According to GFN1-xTB (tight binding), PdCu8 (space group I4/mmm) (uniaxial strain ∥ [001]: +1.2%) has a volume of 13.9 Å³/atom.
According to DFT-HSE06, FeAu2In (space group Pmmm) has a volume of 17.5 Å³/atom.
At the DFT-HSE06 level, PbZrO3 (space group Pbam) ((001) biaxial strain, ε = +3%) shows a volume of 14.9 Å³/atom. In the lab, unstrained PbZrO3 (Pbam) shows a volume of 14.27 Å³/atom (100 K, diffraction).
At the DFT-r2SCAN level, Ti3Ga (space group I4/mmm) ((001) biaxial strain, ε = +3%) shows a volume of 16.8 Å³/atom. Experiment gives unstrained Ti3Ga (P63/mmc) a volume of 16.54 Å³/atom (diffraction).
At the DFT-HSE06 level, Au5Cu3 (space group P4/mmm) shows a volume of 15.5 Å³/atom.
At the DFT-PBEsol level, Cu4Lu4Se7S (space group Imm2) shows a volume of 24.6 Å³/atom.
According to DFT-PBEsol, Sr2Cu2ZrSe5 (space group C2/m) has a volume of 22.5 Å³/atom.
According to DFT-r2SCAN, LaGa2 (space group P6/mmm) ((11-20) biaxial strain, ε = -2.4%) has a volume of 23.0 Å³/atom. In experiments on unstrained LaGa2 (P6/mmm), the volume is 23.79 Å³/atom (diffraction).
According to DFT-r2SCAN, ZrTiPd2Si2 (space group R3m) (+2.4% biaxial strain in the (11-20) plane) has a volume of 18.2 Å³/atom.
According to DFT-r2SCAN, W5Mo (space group C2/m) ((100) biaxial strain, ε = +1.2%) has a volume of 16.2 Å³/atom.
According to DFT-r2SCAN, AgAlTe2 (space group Cm) has a volume of 31.2 Å³/atom. Experiment gives AgAlTe2 (I-42d) a volume of 29.31 Å³/atom (diffraction).
At the PET-OMat-S (machine-learned potential) level, Pt2NiCu9 (space group Cmmm) ((001) biaxial strain, ε = +4.5%) shows a volume of 12.6 Å³/atom.
At the PET-OMat-S (machine-learned potential) level, In2Ga3Al3As8 (space group P3m1) shows a volume of 25.1 Å³/atom.
According to DFT-r2SCAN, Ti7AlN2 (space group Fm-3m) has a volume of 14.2 Å³/atom.
At the HSE06+D3(BJ) level, C12H12Br4CuN2 (space group P-1) shows a volume of 12.1 Å³/atom. Measurements on C12H12Br4CuN2 (P-1) find a volume of 12.62 Å³/atom (120 K, diffraction).
At the DFT-PBEsol level, Hf4ZrMn5 (space group P4/mmm) (ferromagnetic (110) sheets with alternating magnetization) shows a volume of 15.2 Å³/atom.